formula, symmetry, case, functional, result, experiment
CaFeF5 (calcium iron fluoride), C2/c, compare: mixture, LDA against the same mixture, energy in LDA above the mixture of its competing phases 45 meV per atom, -
IrF5 (iridium fluoride), Cmcm, -, DFT (PBE), volume 21 Å³ per atom, -
HfZrNi intermetallic, Pnma, -, DFT (r2SCAN), bulk modulus 128 GPa, -
Sc2CrTaN4 (scandium chromium tantalum nitride), P63/mmc, -, DFT (r2SCAN), formation energy -1.7 eV per atom, -
RbBaFe4P4 (rubidium barium iron phosphide), P4/mmm, "double counting: fixed, kelvin: 600", "PBEsol+DMFT at 600 K with a fixed double counting, paramagnetic", "paramagnet's gap by DMFT 0.0 eV; mass enhancement by DMFT 1.8; electronic heat capacity coefficient γ by DMFT, per formula unit 38.1 mJ/(mol K²); paramagnet's largest lasting local moment along one axis by DMFT 0.7 μB; largest instantaneous local moment along one axis by DMFT 1.92 μB", -
BaSrFe4O8, P-31m, -, r2SCAN+U, largest altermagnetic splitting 0.08 eV; lead of the best altermagnetic order over the best other 0.1 meV per magnetic atom, -
CaHfN2 (calcium hafnium nitride), R-3m, -, hybrid DFT (HSE06), calculated least direct gap 2.31 eV, -
4H-SrMnO3, P63/mmc, -, hybrid DFT (HSE06), formation energy -2.3 eV per atom, -
Ra2GdWO6 (radium gadolinium tungsten oxide), P63/mmc, -, hybrid DFT (HSE06), largest atomic moment 6.81 μB; magnetisation 0.00 T; lead of parallel spins over the best other order 0.0 meV per magnetic atom, -
ThTi2H6 (thorium titanium hydride), Imm2, -, DFT (r2SCAN), magnetic moment 0.0 μB per atom, -
CdNi4Mn7F24 (cadmium nickel manganese fluoride), Cmm2, -, r2SCAN+U, magnetic moment 0.0 μB per atom, -
CsTaSe3 (cesium tantalum selenide), P63mc, -, hybrid DFT (HSE06), calculated band gap 0.5 eV, -
sulvanite-type Cu3TaS4, -, -, hybrid DFT (HSE06), calculated band gap 2.9 eV, "optical gap 2.7 eV (at an unstated temperature, by optical absorption)"
YTe3 (yttrium telluride), P21/m, -, DFT (PBE), formation energy -0.8 eV per atom, -
α-Zr, P63/mmc, -, DFT (r2SCAN), calculated band gap 0.0 eV, "band gap 0 eV (hexagonal, a metal, no gap)"
LuScPd intermetallic, Pnma, -, DFT (r2SCAN), magnetic moment 0.0 μB per atom, -